We ran HSE06 on In2 S2 Sb1 in #164 and found that its calculated E_g^dir is 0.13 eV and its calculated band gap with SOC is 0.00 eV.
When Ac2CoHfO6 (actinium cobalt hafnium oxide) in #14 is calculated with r²SCAN+U, the calculated E_g^dir is 3.53 eV and the calculated band gap with SOC is 3.46 eV.
We ran HSE06 on SrAgTiTaO6 in R3 and found that its calculated E_g^dir is 3.40 eV and its calculated band gap with SOC is 3.24 eV.
When cesium auride oxide in #62 is calculated with HSE06, the calculated E_g^dir is 1.14 eV and the calculated band gap with SOC is 1.02 eV.
When Al2 Ge5 O13 in #2 is calculated with HSE06, the calculated E_g^dir is 4.32 eV.
When B1 Li1 S4 Zn2 in #62 is calculated with HSE06, the calculated E_g^dir is 4.19 eV, the theoretical density is 3.20 g/cm^3 and the energy above the convex hull of competing phases is 51 meV/atom.
We ran HSE06 on InAlCl4 in P21/c and found that its calculated E_g^dir is 5.06 eV and its calculated band gap with SOC is 4.98 eV.
We ran HSE06 on Ca4Lu2O7 (calcium lutetium oxide) in #2 and found that its calculated E_g^dir is 5.87 eV.
We ran HSE06 on Ba3 Ge2 Te6 in #167 and found that its calculated E_g^dir is 2.07 eV, its calculated band gap with SOC is 1.80 eV, its theoretical density is 4.94 g/cm^3 and its energy above the convex hull of competing phases is 18 meV/atom.
We ran HSE06 on tungsten telluride in #160 and found that its calculated E_g^dir is 1.46 eV and its calculated band gap with SOC is 0.96 eV. As measured, WTe2 (1T', 6-layer polytype) has a band gap of 0.06 eV (quantum spin Hall monolayer on bilayer graphene/6H-SiC, ARPES).
We ran HSE06 on Ca4 N4 Si1 in #2 and found that its calculated E_g^dir is 2.77 eV.
We ran HSE06 on B1 P1 S2 Se1 in #2 and found that its calculated E_g^dir is 3.57 eV and its calculated band gap with SOC is 3.46 eV.
When Ge1 Pd1 Se1 in #198 is calculated with r2SCAN, the calculated E_g^dir is 0.53 eV.
We ran HSE06 on CaPb2CdTe2O12 in P-3 and found that its calculated E_g^dir is 2.93 eV and its calculated band gap with SOC is 2.81 eV.
When Ba2Ti3O8 (barium titanium oxide) in #12 is calculated with HSE06, the calculated E_g^dir is 4.37 eV.
We ran HSE06 on CaIr2P2 (calcium iridium phosphide) in #154 and found that its calculated E_g^dir is 0.72 eV and its calculated band gap with SOC is 0.57 eV.
When S5 Te1 W3 in #62 is calculated with HSE06, the calculated E_g^dir is 1.59 eV and the calculated band gap with SOC is 1.53 eV.
When CaPbTe2 in R-3m is calculated with HSE06, the calculated E_g^dir is 2.04 eV and the calculated band gap with SOC is 1.16 eV.
We ran r²SCANh on O6 Sb1 Sr2 Y1 in #225 and found that its calculated E_g^dir is 5.54 eV and its theoretical density is 5.63 g/cm^3.
When In2GaAlO6 in P-6m2 is calculated with HSE06, the calculated E_g^dir is 3.87 eV and the calculated band gap with SOC is 3.55 eV.
When KCu3S2 (potassium copper sulfide) in #12 is calculated with HSE06, the calculated E_g^dir is 1.62 eV. Experiment gives KCu3S2 (C2/m) a band gap of 1.46 eV (powder, UV-vis absorption).
We ran HSE06 on β-GaAlO3 and found that its calculated E_g^dir is 5.22 eV, its calculated band gap with SOC is 5.15 eV, its theoretical density is 4.89 g/cm^3 and its energy above the convex hull of competing phases is 1 meV/atom. As measured, GaAlO3 (alloy, R-3c) has a band gap of 6.45 eV (film, XPS energy-loss onset).
When GdSc3S6 (gadolinium scandium sulfide) in #176 is calculated with HSE06, the calculated E_g^dir is 2.36 eV.
We ran r²SCAN+rVV10 on NaLiAl2Te4 (sodium lithium aluminum telluride) in #121 and found that its calculated E_g^dir is 1.83 eV.
We ran HSE06 on Mg2SnGeN4 in Pmn21 and found that its calculated E_g^dir is 2.76 eV.
We ran HSE06 on calcium uranate in #65 and found that its calculated E_g^dir is 3.83 eV.
When Ba3 Ge4 Te1 in #161 is calculated with HSE06, the calculated E_g^dir is 1.70 eV and the calculated band gap with SOC is 1.68 eV.
When LiYGe (lithium yttrium germanide) in #216 is calculated with HSE06, the calculated E_g^dir is 1.13 eV and the calculated band gap with SOC is 1.11 eV.
We ran HSE06 on lithium antimonate in #52 and found that its calculated E_g^dir is 4.35 eV.
When Mg2BeTe3 (magnesium beryllium telluride) in #36 is calculated with HSE06, the calculated E_g^dir is 3.55 eV.
We ran HSE06 on O2 S1 Se1 Zr2 in #99 and found that its calculated E_g^dir is 1.46 eV.
When pyrochlore Ca2Ru2O7 is calculated with HSE06, the calculated E_g^dir is 0.84 eV.